compound; space group; case; functional; computed VBM–CBM gap [eV]; measured
MoP; P63/mmc; -1% biaxial strain in the (0001) plane; DFT (LDA); 0.00; unstrained MoP (P-6m2): band gap 0 eV (a metal, no gap)
Li₂ZnBr₂I₂; No. 1; -1% strain applied along the [010] axis; r2SCANh; 4.61; -
C3I3N3; R-3c; at 4.5 GPa; HSE06+D3; 3.11; -
CBr₄; No. 36; -; HSE06+D3; 4.41; -
sillimanite (Al₂SiO₅); No. 62; -; DFT (r2SCAN); 5.96; band gap 9.1 eV (single crystal, XPS valence edge plus core-level electron energy loss onset)
SnPtS₄; No. 115; -; DFT (r2SCAN); 1.59; -
Fe₄Ti₃Si; No. 229; pressurized to 15 GPa; hybrid DFT (HSE06); 0.00; -
Cr3Pd7; C2/m; no spin; DFT-PBEsol; 0.00; -